| Compound | Space group | experiment | Theory | Result |
|---|---|---|---|---|
| AuHf8Zr7O32 | P1 | - | PBE0 | ρ 8.55 g/cm3; E_compound − E_competing phases 67 meV/atom |
| SmTiGe | P4/nmm | - | r²SCAN | ω_max(Γ) without LO-TO splitting 252 cm⁻¹ |
| monoclinic TaTe2(20-1) surface | C2/m | - | rev-vdW-DF2 | vacuum work function 4.97 eV |
| HfFe31Pd32 | I4/mmm | - | r²SCAN | largest atomic magnetic moment 3.30 μB; spontaneous magnetization 1.42 T; abs((N_↑ − N_↓)/(N_↑ + N_↓)) at EF 57 %; energy of the lowest non-ferromagnetic order relative to the ferromagnetic state 22 meV per magnetic atom |
| Fe3Co4Ge2(11-20) surface | P-3m1 | - | r²SCAN | γ_surf 1.98 J/m² |
| Be3N2 | Ia-3 | volume = 6.75 Å³/atom (diffraction) | r2SCAN+rVV10 | V/N 6.7 Å³/atom |
| monoclinic HfO2 | - | - | r²SCAN | elongation of the equilibrium morphology 1.05; flatness of the Wulff construction 1.12; Wulff area ratio A_{hkl}/A_total for the dominant form 48 %; average surface energy of the equilibrium crystal shape 1.40 J/m²; 5 nm particle formation energy -3.666 eV/atom; particle sphericity from the Wulff construction 0.89 |
| TiGaGe | Cmcm | - | r²SCAN | enthalpy of formation -0.45 eV/atom |